First-principles data

When GaSrNaF$_{6}$ (space group P312, no. 149) is calculated with DFT-LDA, the atomic volume is 13.8 Å3/atom.
When BaCsBr$_{3}$ (space group I4/mcm, no. 140) is calculated with HSE06 hybrid DFT (remark: doubtful), the direction-averaged hole mass m$_{h}$ (harmonic mean) is 1.812 m_0.
We ran DFT (PBEsol) on Sr2BiBr (space group R-3m) and found that its highest zone-center phonon frequency of the computed cell is 130.5 cm^-1.
When HfNb2Mo3N6 (space group P312) is calculated with MACE-MPA-0 (machine-learned potential), the second-order elastic constant C$_{44}$ is 145.0 GPa, the VRH Poisson's ratio is 0.331, the longitudinal wave speed c$_{L}$ in a polycrystal is 7.396 km/s, the transverse elastic wave velocity in the polycrystal is 3.715 km/s and the Θ$_{D}$ (elastic) is 562.2 K.
When 4H-metallic silver (-2% biaxial strain in the (0001) plane) is calculated with EAM (force field) (remark: without LO-TO splitting), the highest-frequency Γ mode without LO–TO splitting is 170 cm^-1.
We ran DFT (PBEsol) on Sc$_{2}$MgGeO$_{6}$ (space group R$\bar{3}$, no. 148) and found that its electron effective mass is 1.05 m_0.
We ran GFN1-xTB (tight binding) on ordered Ge$_{0.25}$Si$_{0.75}$ (space group Cmme, no. 67) and found that its atomic volume is 23.6 Å3/atom.
We ran r2SCAN meta-GGA on TiAl3-type InPd$_{3}$ (space group I4/mmm, no. 139) (-1% biaxial strain in the (110) plane) and found that its strain perpendicular to the (110) plane is 1.248 %.
In the lab, GaN (F-43m) shows a highest zone-centre phonon of 552 cm⁻¹. When GaN (gallium mononitride) (space group P4$_{2}$/mnm, no. 136) is calculated with DFT (PBEsol) (remark: without LO-TO splitting), the highest-frequency Γ mode without LO–TO splitting is 730 cm^-1.
When PtS$_{2}$ (platinum disulphide) (space group R$\bar{3}$m, no. 166) (-2.4% biaxial strain in the (0001) plane) is calculated with rev-vdW-DF2, the strain perpendicular to the (0001) plane is 3.973 %.
When NiTaSi (space group P$\bar{6}$m2, no. 187) is calculated with OFR2, the ΔH$_{f}$ is -0.51 eV per atom.
When HgK$_{2}$F$_{5}$ (space group P4/mmm, no. 123) is calculated with HSE06 hybrid DFT, the atomic volume is 20.2 Å3/atom.
We ran r2SCAN+D3(BJ) on rhombohedral potassium metaniobate (+2% biaxial strain in the (11-20) plane) and found that its energy difference ΔE with respect to the unstrained lattice is 7.806 meV atom⁻¹ and its average in-plane stress (tensile positive) is 4.653 GPa.
In the lab, unstrained CaF2 (Fm-3m) shows a volume of 13.59 Å³/atom (diffraction). We ran r2SCAN meta-GGA on α-calcium difluoride (+1% biaxial strain in the (110) plane) and found that its atomic volume is 13.6 Å3/atom.
When 2H-tungsten(IV) sulfide (space group P6$_{3}$/mmc, no. 194) is calculated with r2SCAN+D3(BJ), the lowest q = 0 optical phonon frequency ν$_{opt}$ (minus sign if imaginary) is 25.79 cm^-1.
We ran HSE03 on MgScTiCSn (space group Pmmm, no. 47) (+0.75% uniaxial strain along [010]) and found that its near-Fermi-level density of states (DOS, window half-width ≈ 0.2 eV) is 0.448 states/eV per atom, its energy difference ΔE with respect to the unstrained lattice is 0.520 meV atom⁻¹ and its tension-positive uniaxial stress is 1.335 GPa.